DFT results

Calculations on Al$_{2}$In$_{2}$P$_{3}$Sb [R3m, #160] (ε$_{biax}$ = +1% in the (11$\bar{2}$0) plane) with HSE06 yield an out-of-plane strain ε$_{⊥}$ for the (11$\bar{2}$0) orientation of -0.613 %.
With BEEF-vdW, we obtain for Be$_{2}$GeSiAs$_{4}$ [I$\bar{4}$, #82] a calculated band-gap energy of 0.68 eV.
With r2SCAN, we obtain for MgCd2Te3 [P3m1] (remark: without LO-TO splitting) a highest optical phonon frequency at Γ of 274 cm⁻¹.
Calculations on CuMn [P4/mmm, #123] (with the lattice vectors of MnPd) with LDA (VWN) yield a net magnetization of 0.00 μ_B/atom.
With r2SCAN, we obtain for gamma'-MoC (at 8 GPa) a mean atomic volume of 10.2 A^3/atom.
With r2SCAN, we obtain for Cu3Au-type Pt$_{3}$Hf a mean atomic volume of 16.1 A^3/atom. Experiment gives Pt3Hf (P63/mmc) a volume of 15.83 Å³/atom (diffraction).
Calculations on AlGaCaSe$_{2}$S$_{2}$ [P2$_{1}$, #4] (ε$_{biax}$ = -1.6% in the (010) plane) with r²SCAN+D3(BJ)-ATM yield a calculated E$_{g}$ (direct) of 1.709 eV.
Calculations on Ga$_{2}$AuAgSe$_{4}$ [P2/m, #10] with PBEsol+D3 yield an effective mass of electrons of 0.63 m_e.
Calculations on GeSi [Iba2] with GFN1-xTB (tight binding) yield a DOS within ~0.2 eV of E$_{F}$ of 0.073 states/eV per atom.
Calculations on Zr2PdGa [P4/mmm] with r²SCAN+D3(BJ) yield a ρ$_{0λ}$ along c of 20.30 10⁻¹⁶ Ω m².
With HSE06, we obtain for Ca2HfTaSb4 [P2/m] a mean atomic volume of 26.8 A^3/atom.
Calculations on AuTi$_{4}$C$_{2}$S [P$\bar{6}$m2, #187] with PBEsol yield a heat of formation of -1.05 eV atom⁻¹.
Calculations on WTa$_{3}$ [Immm, #71] with HSE06 yield a calculated band-gap energy of 0.00 eV.
Calculations on Sr$_{4}$NaB$_{3}$N$_{6}$ [Im$\bar{3}$m, #229] with HSE06 yield a calculated E$_{g}$ (direct) of 3.903 eV.
Calculations on MgSiO3 post-perovskite [Cmcm] (+2% uniaxial strain along [010]) with r2SCAN yield an E$_{strain}$ of 4.114 meV/atom and a σ$_{uniaxial}$ (tensile > 0) of 8.073 GPa.
Calculations on Fe$_{3}$Se [Cmcm, #63] with HSE06 yield a heat of formation of -0.06 eV atom⁻¹.
With SCAN, we obtain for NaAgGa2Te4 [I-4] a hole eff. mass (directional harmonic avg.) of 0.257 m_e.
With rSCAN, we obtain for BaCsCl$_{3}$ [P4/mbm, #127] a calculated band-gap energy of 5.52 eV.
Calculations on Sc$_{2}$O$_{2}$S [Immm, #71] with OFR2 yield an effective mass of electrons of 0.70 m_e.
Calculations on TaNbW10 [P-1] with SevenNet-0 (machine-learned potential) yield a G$_{VRH}$ of 32.82 GPa, a Young's modulus (Voigt–Reuss–Hill average) of 94.78 GPa, a highest zone-center phonon frequency of the computed cell of 189.8 cm⁻¹, an alloy formation enthalpy from the C2/m parent compounds TaW$_{5}$ and NbW$_{5}$ of -0.642 meV/atom, a Poisson's ratio (Hill) of 0.444 and a longitudinal sound velocity v$_{l}$ (polycrystalline) of 4.284 km/s.
Calculations on WZnSe$_{4}$ [C2/c, #15] with rVV10 yield a min. optical phonon freq. at Γ (imag. as negative) of 22.43 cm⁻¹.
Calculations on AlInCu$_{2}$Se$_{3}$S [P1, #1] with r2SCAN (remark: without LO-TO splitting) yield a highest optical phonon frequency at Γ of 403 cm⁻¹.
With r2SCAN, we obtain for Ti3VC4 [Pm-3m] a bulk elastic modulus of 275 GPa.
With RPA@r²SCAN, we obtain for CoIrTiGe [I$\bar{4}$m2, #119] a heat of formation of -0.55 eV atom⁻¹.